ordered Ge$_{0.375}$Si$_{0.625}$ [Amm2], neutral germanium vacancy (V$_{\mathrm{Ge}}$) (next to 1 Ge and 3 Si), 32-atom simulation cell, Ge-rich chemical potentials; PET-OMat-S (machine-learned potential); formation enthalpy: 3.21 eV
hcp Pd [P63/mmc]; MEAM (force field); V/N: 14.7 Å³/atom; vs lab value: Pd (Fm-3m): volume = 14.71 Å³/atom (diffraction)
Al$_{2}$Cu [P-3m1], (10-10) facet, 9.8-Å-thick slab; PBEsol; average distance from each atom to its closest neighbor: 2.484 Å; slab thickness between the outermost nuclei: 8.668 Å; smallest interatomic separation: 2.455 Å
beta-Si$_{3}$N$_{4}$, carbon-on-nitrogen substitution (C$_{\mathrm{N}}$) (site 1 of 2), sublattice concentration 1/16; PBE+D3(BJ) (remark: doubtful: it includes the strain energy of another functional's geometry); energy of substitution: 3.81 eV
InGaS$_{3}$ [Cc]; PET-OMAD-S (machine-learned potential); V/N: 23.8 Å³/atom
Sn$_{3}$S$_{2}$Se$_{4}$ [C2/m], freestanding sheet, 2 layers thick; r2SCAN+D3(BJ); orientationally averaged effective hole mass (harmonic average): 0.360 m₀
Cd$_{2}$ZnTe$_{3}$ [P3m1]; PBEsol; lattice constant a: 4.481 Å; length of lattice vector c: 11.03 Å
LaNiBP [P4/nmm]; PBEsol; V/N: 16.0 Å³/atom